Calculated properties

crystal & space group & system & method & average volume per atom [Å^3/atom] & lab value \\
\hline
titanium orthosilicate (TiSiO4) & I-4 & +3% equibiaxial strain in (001) & DFT-PBEsol & 20.7 & - \\
ZrTlCsF6 & P312 & - & DFT-PBEsol & 23.8 & - \\
PbGe7 & I-42m & - & GFN1-xTB (tight binding) & 26.1 & - \\
SnPd2Au & I-4m2 & - & DFT (r2SCAN) & 16.9 & - \\
TaTlK2Se4 & I-42m & -2.4% equibiaxial strain in (001) & PET-OMat-S (machine-learned potential) & 32.2 & - \\
In2Ba3O6 & I4/mmm & -1% equibiaxial strain in (110) & BEEF-vdW & 17.9 & unstrained In2Ba3O6 (I4/mmm): volume = 17.33 Å³/atom (diffraction) \\
HfAgZn & P4/nmm & - & OFR2 & 17.3 & - \\
zinc monosulfide (ZnS) & R3m & - & DFT (r2SCAN) & 19.6 & ZnS (10-layer polytype, P63mc): volume = 19.76 Å³/atom (diffraction) \\